[MACE-MPA-0 (machine-learned potential)] MgBeSi2As4 (space group I-4), (001) plane strained biaxially by -1%: V/N = 21.6 Å3/atom
[DFT (PBEsol)] PtSeO4 (space group Cmcm): V/N = 11.7 Å3/atom
[HSE06 hybrid DFT] C54 RuAl2: V/N = 13.6 Å3/atom
[r2SCAN+SOC] AgZnGa2 (space group Cmcm): V/N = 17.6 Å3/atom
[BEEF-vdW] NiSeTe (space group P2_13): V/N = 20.3 Å3/atom
[DFT (PBEsol)] rock-salt erbium phosphide, (110) plane strained biaxially by +2.4% (remark: not the ground state): V/N = 22.1 Å3/atom
[DFT (PBEsol)] CoPtPd2Si5 (space group P3m1), -1.5% axial strain in the [0001] direction: V/N = 15.0 Å3/atom
[PET-OMat-S (machine-learned potential)] Ti2FePt9 (space group P4/mmm) (remark: not the ground state): V/N = 15.2 Å3/atom
[r2SCAN+D3(BJ)] W3Se4Te2 (space group P3m1), at a pressure of 3 GPa: V/N = 21.5 Å3/atom
[PET-OMat-S (machine-learned potential)] CSi5 (space group C222), (010) plane strained biaxially by +1.5%: V/N = 16.8 Å3/atom
[r2SCAN meta-GGA] SrMg2Cu (space group Cmcm): V/N = 25.3 Å3/atom
[HISS] Sr2CdPBi (space group P2_1/m): V/N = 33.3 Å3/atom
[PET-OMat-S (machine-learned potential)] WIrCo2 (space group Cmcm), (010) plane strained biaxially by -0.8%: V/N = 12.6 Å3/atom
[HSE06+D3(BJ)] C4H2N10O7 (space group Pc), at 3 GPa (remark: doubtful: the cell isn't fully relaxed): V/N = 9.7 Å3/atom [experimental value: C4H2N10O7 (Pc) at ambient pressure: volume 10.80 Å³/atom (173 K, diffraction)]
[GFN1-xTB (tight binding)] WSe2 (tungsten diselenide) (space group P-6m2), (0001) plane strained biaxially by +1.5% (remark: doubtful: it relaxed to a cell whose proportions differ from the given one's by over 8%): V/N = 19.9 Å3/atom [experimental value: unstrained WSe2 (P63/mmc): volume 20.26 Å³/atom (diffraction)]
[HSE06 hybrid DFT] CsAgCdS2 (space group I-4m2): V/N = 27.2 Å3/atom
[DFT (PBEsol)] Co3Ni7 (space group C2/m): V/N = 10.4 Å3/atom
[DFT (PBEsol)] NiNb (space group Pm-3m): V/N = 14.1 Å3/atom
[HSE06 hybrid DFT] Ge3Si4C3 (space group Cm): V/N = 14.2 Å3/atom
[MACE-MPA-0 (machine-learned potential)] Nb4B2SnSe (space group P-6m2): V/N = 15.7 Å3/atom
[DFT-LDA] rock-salt indium phosphide: V/N = 20.2 Å3/atom [experimental value: InP (F-43m): volume 25.41 Å³/atom (diffraction)]
[optB88-vdW] YZn2SbO6 (space group R3): V/N = 12.3 Å3/atom
[r2SCAN-L] ordered Sn0.5Ge0.5Se0.5Te0.5 (space group Pmmm): V/N = 27.5 Å3/atom
[SevenNet-0+D3(BJ) (machine-learned potential)] P4SO7 (space group P-1): V/N = 15.4 Å3/atom